Computed values

According to GGA-PBE, TaWSe8 [P422] has a bulk modulus K of 48 GPa.
Experimentally, CuGaS2 (I-42d) has a volume of 18.72 Å³/atom (diffraction). At the SevenNet-0+D3(BJ) (machine-learned potential) level, CuGaS2 (copper gallium disulfide) [Fdd2] shows a volume of 18 Å3/atom.
According to WC, a two-dimensional structure of NbSe2 (niobium diselenide) (+3% uniaxial strain along the shortest lattice vector, other dimensions fixed) has a density of states within about 0.2 eV of the Fermi energy of 0.690 states/eV per atom.
At the GGA-PBEsol level, NbTiS4 [Pmn21] shows a volume of 18 Å3/atom.
According to PBE+U, Cs6V2O7 [P21/c] has a lattice parameter along the a axis of 7.311 Å, a b-axis length of 10.07 Å, a lattice parameter c of 12.48 Å and a lattice parameter β (conventional cell) of 125.3 °.
According to r²SCAN, CoFe2O4 (cobalt ferrite) [Fd-3m] (-3% (001) biaxial strain) (remark: doubtful) has a volume of 10 Å3/atom.
According to PET-OMat-S (machine-learned potential), SnWO5 [Pm] (-1% (001) biaxial strain) has a strain energy of 3.200 meV/atom and a mean biaxial stress (tension positive) of -3.650 GPa.
In the lab, unstrained Sr2NiTeO6 (monoclinic distorted perovskite, C2/m) shows a density of 6.15 g/cm³ (X-ray density, X-ray diffraction). At the r²SCAN level, Sr2NiTeO6 [I4/m] (uniaxially strained by +0.5% along [001]) (remark: not the ground state) shows a lattice parameter along the a axis of 5.541 Å, a lattice parameter c of 8.073 Å, a ρ_calc of 6.131 g cm⁻³, an average nearest-neighbour interatomic distance of 2.071 Å, a min. Sr–1NN distance of 2.592 Å and a d_max from Sr to its first coordination shell of 2.772 Å.